We ran r2SCANh on NaHS in Cmcm, orthorhombic and found that its calculated smallest direct gap is 4.369 eV.

When ordered Mg<sub>0.5</sub>Cd<sub>0.5</sub>S in R3m, rhombohedral (ε<sub>biax</sub> = +1.5% in the (0001) plane, all other strains zero) is calculated with LDA, the calculated smallest direct gap is 1.741 eV.

When ordered Ga<sub>0.5</sub>Al<sub>0.5</sub>As in I-42d, tetragonal (in the unit cell of GaAlP<sub>2</sub>) is calculated with HSEsol, the calculated smallest direct gap is 1.795 eV.

We ran GGA-PBEsol on SrCaS2 in R-3m (+3% biaxial strain in the (10-10) plane) and found that its calculated smallest direct gap is 2.820 eV.

When SrMg<sub>2</sub>H<sub>6</sub> in P-31m, trigonal ((11-20) plane strained biaxially by -1.5%) is calculated with rSCAN, the calculated smallest direct gap is 3.372 eV.

We ran PBEsol+D3(BJ)-ATM on Mg4Se3Te in Cm (-0.5% uniaxial strain along [010]) and found that its calculated smallest direct gap is 1.891 eV.

When K<sub>2</sub>MgGeTe<sub>4</sub> in I-42m, tetragonal is calculated with B3PW91, the calculated smallest direct gap is 1.949 eV.

We ran GW (G0W0 from PBEsol) on chalcopyrite BeSiAs<sub>2</sub> and found that its calculated smallest direct gap is 1.561 eV.

When Li<sub>2</sub>O in Pnma, orthorhombic (+1% uniaxial strain parallel to [010]) is calculated with HSE, the calculated smallest direct gap is 7.410 eV.

When BaCu<sub>2</sub>HfS<sub>4</sub> in I222, orthorhombic (-2.4% uniaxial strain parallel to [100]) is calculated with HSE, the calculated smallest direct gap is 2.650 eV.

We ran DD-RSH-CAM on NaBa<sub>4</sub>AuC<sub>2</sub>O<sub>10</sub> in I-42m, tetragonal (external pressure of 12 GPa) and found that its calculated smallest direct gap is 6.477 eV.

We ran HSE on Ca2STe in R3m and found that its calculated smallest direct gap is 2.993 eV.

We ran HSE on SrZn2F6 in P-31m (+2% uniaxial strain along [1-100], other dimensions held) and found that its calculated smallest direct gap is 7.272 eV.

We ran r²SCAN on Lu<sub>2</sub>PbI<sub>2</sub> in R-3m, rhombohedral (ε<sub>biax</sub> = -2.25% in the (0001) plane, all other strains zero) (remark: doubtful: the gap is so narrow that the bands may be crossed or inverted) and found that its calculated smallest direct gap is 0.714 eV.

We ran r2SCAN0 on Cd<sub>2</sub>Sn<sub>3</sub>O<sub>8</sub> in C2/m, monoclinic (external pressure of 1.5 GPa) and found that its calculated smallest direct gap is 4.254 eV.

We ran r2SCAN50 on tetragonal zircon BiVO4 in I41/amd and found that its calculated smallest direct gap is 6.643 eV.

We ran HSE on Sr<sub>3</sub>ZnN<sub>2</sub>O in P4/mmm, tetragonal and found that its calculated smallest direct gap is 1.887 eV.

We ran HSE on ordered In0.25Ga0.25Al0.5P in I-4 and found that its calculated smallest direct gap is 2.347 eV.

When As<sub>4</sub>S<sub>5</sub> in P2<sub>1</sub>/m, monoclinic (external pressure of 1 GPa) is calculated with PBE0-1/3, the calculated smallest direct gap is 3.904 eV.

When TlPS<sub>3</sub> in Immm, orthorhombic (in the unit cell of CsPS<sub>3</sub>) is calculated with HSE, the calculated smallest direct gap is 2.972 eV.

When SrZrSi<sub>2</sub>O<sub>7</sub> in C2, monoclinic (in the unit cell of SrZrGe<sub>2</sub>O<sub>7</sub>) is calculated with HSE, the calculated smallest direct gap is 6.122 eV.

In the lab, MgMoO4 (C2/m) shows a band gap of 4.97 eV (single crystal, optical absorption edge). When wolframite-type MgMoO<sub>4</sub> is calculated with r²SCAN, the calculated smallest direct gap is 2.962 eV.

When CaMgAsO<sub>4</sub>F in C2/c, monoclinic is calculated with HSE, the calculated smallest direct gap is 6.317 eV.

When CdZn<sub>3</sub>STe<sub>3</sub> in R3m, rhombohedral is calculated with LDA, the calculated smallest direct gap is 0.627 eV.